Q: What does PET-OMAD-S (machine-learned potential) give for AuLaSn [F4̄3m]?
A: The cell volume per atom is 27.4 Å³/atom.

Q: What does HSE06 hybrid DFT give for Cd₂RaSb₂ [P3̄m1] (under 6 GPa)?
A: The calculated minimum direct band gap is 0.828 eV.

Q: What does PET-MAD-S 1.6+D3(BJ) (machine-learned potential) give for Cl₃HHg [P1̄] (under 3 GPa) (remark: without LO-TO splitting)?
A: The highest-frequency Γ mode without LO–TO splitting is 2502 cm-1.

Task: estimate the r2SCAN meta-GGA result for SrSnF6 [P312].
Answer: static dielectric constant κ 6.0

Task: estimate the HSE06 hybrid DFT result for MgO₂Zn [C2/m] (uniaxial [010] strain of -3%, laterally clamped).
Answer: calculated minimum direct band gap 4.476 eV
As measured, MgO2Zn (alloy, P63mc) has a band gap of 4.5 eV (film).

Q: What does r2SCAN meta-GGA give for Sn4SiGe3 [Pmm2]?
A: The d_max from Sn to its first coordination shell is 2.778 Å.

Q: What does GFN1-xTB (tight binding) give for AlAsGa₂P₂ [I4̄m2]?
A: The single-crystal elastic constant C44 is 43.46 GPa, the ν_H is 0.274, the H_V (empirical estimate) is 5.239 GPa, the aggregate compressional wave velocity V_P is 5.457 km/s, the transverse wave speed c_T in a polycrystalline solid is 3.047 km/s and the Debye temperature (elastic) is 357.9 K.

Q: What does GAM give for C₂Ge₄PbSi₄Sn [Cm]?
A: The calculated band gap is 0.00 eV.

Q: What does PET-OMat-S (machine-learned potential) give for Pb2Si5C [Cmm2]?
A: The cell volume per atom is 22.0 Å³/atom.

Q: What does r2SCAN+rVV10 give for CuNi₂W [P4/mmm]?
A: The ρλ figure of merit for basal-plane transport is 8.436 10⁻¹⁶ Ω m² and the c-axis resistivity scaling figure of merit (ρ_0λ) is 10.28 10⁻¹⁶ Ω m².

Task: estimate the r2SCAN meta-GGA result for BeTe₂Zn [I4̄2d].
Answer: D_calc 5.377 g/cc, mean nearest-neighbor separation 2.506 Å, length of lattice vector a 5.900 Å, unit-cell parameter c 11.70 Å and minimum Zn–neighbor distance d_min 2.639 Å

Q: What does SevenNet-0 (machine-learned potential) give for AuCr₂Ni₃Pd₂ [Fmmm]?
A: The Debye temperature (elastic) is 340.2 K.

Q: What does HSE06 hybrid DFT give for CaMg₆Y [P4/mmm]?
A: The calculated band gap is 0.00 eV.

Q: What does optB88-vdW give for LaGaAl [Amm2] (remark: doubtful: it includes the strain energy of another functional's geometry)?
A: The ΔH_f is -0.62 eV per atom.

Task: estimate the DFT (PBEsol) result for Al₂HfZr [Amm2].
Answer: resistivity ρ at 300 K 31.5 μΩ cm

Task: estimate the MACE-MPA-0 (machine-learned potential) result for InO₂Sc [R3̄m].
Answer: single-crystal elastic constant C44 24.58 GPa, ν_H 0.322, aggregate compressional wave velocity V_P 5.343 km/s, transverse wave speed c_T in a polycrystalline solid 2.736 km/s and Debye temperature (elastic) 363.1 K